1. alpha-MoB2 in P6/mmm: DFT-r2SCAN modulus of elasticity in shear 172 GPa, Young's modulus 435 GPa, ν 0.27, calculated density 7.45 g/cm3, inverse volume compressibility 312 GPa, universal elastic anisotropy index 0.56; vs experimental value: density = 7.8 g/cm³ (hexagonal), bulk modulus = 317 GPa (powder, synchrotron XRD in a diamond anvil cell to 32.1 GPa); MoB2 (phase not stated): Young's modulus = 569 GPa
2. CrFe2CoP2 in Pmc21: DFT-r2SCAN closest Co–P contact distance 2.16 angstrom, closest Fe–P contact distance 2.21 angstrom, closest Cr–P contact distance 2.46 angstrom
3. ZnPtF6 in P-31c: DFT-r2SCAN m_h* (ab plane) 13 m₀, hole effective mass along the c axis 3.6 m₀
4. C20H18N4O12S2 in P-1: r²SCAN+rVV10 ΔE_hull 194 meV/atom, E_coh per atom 5.04 eV atom⁻¹, calculated density 1.76 g/cm3